Simulation summary

crystal	symmetry	case	functional	remark	result	measured
27R-SiC	R3m	+1.6% biaxial strain in the (0001) plane	DFT (PBEsol)	-	lowest optical-branch frequency at the BZ center (negative for an imaginary mode) 98.51 cm-1; direction-averaged optical dielectric constant 7.267; polarization-averaged long-wavelength refractive index 2.696; linear birefringence (e-ray index minus o-ray index) 0.027	unstrained SiC (3C, F-43m): electronic permittivity 6.38 (298 K); unstrained SiC (phase not stated): size of the birefringence 0.043 (visible); unstrained SiC (wurtzite, P63mc): refractive index 2.648 (at 589.5 nm)
cubic Hf8CN	Fm-3m	-	SevenNet-l3i5 (machine-learned potential)	-	lowest optical-branch frequency at the BZ center (negative for an imaginary mode) 42.33 cm-1	-
tetragonal Ga2SiTe	I-42d	-	PBEsol+D3	-	C13 45.12 GPa; C33 92.35 GPa; C44 41.23 GPa; Poisson's ratio from the Hill-averaged bulk and shear moduli 0.273; isotropic aggregate V_P 4.624 km s⁻¹; polycrystalline shear wave velocity 2.583 km s⁻¹	-
WNi3	P63/mmc	-	AM05	-	volume 11.5 Å3/atom	-
InGa2AlP4	P-42m	+1% biaxial strain in the (001) plane, other dimensions held	DFT (PBEsol)	-	calculated band gap E_g 1.26 eV	-
β-ErH2	Fm-3m	-	SevenNet-0 (machine-learned potential)	-	volume 11.3 Å3/atom	volume 11.20 Å³/atom (diffraction)
Ag2ZnGeS3Te	Cm	-	MACE-MPA-0+D3(BJ) (machine-learned potential)	-	E_form -0.32 eV atom⁻¹	-
ScInN2	Pmm2	-	hybrid DFT (HSE06)	-	calculated direct band gap 2.579 eV	-
cubic Al5AgS8	F-43m	-	DFT (PBEsol)	-	E_form -1.02 eV atom⁻¹	-
Ti2Ag	I4/mmm	-1% uniaxial strain along [100]	GAM	-	lowest optical-branch frequency at the BZ center (negative for an imaginary mode) 131.8 cm-1	-
orthorhombic VWRhNi	Pmmm	in the VWRhPt lattice	MACE-MPA-0 (machine-learned potential)	without LO-TO splitting	highest-frequency Γ mode without LO–TO splitting 183 cm-1	-
trigonal ReTiMoS6	P3m1	-	DFT (LDA)	-	mean density of states in a window of roughly ±0.2 eV centred on E_F 0.496 states/eV per atom; largest local spin magnetic moment μ_spin 0.000 Bohr magnetons	-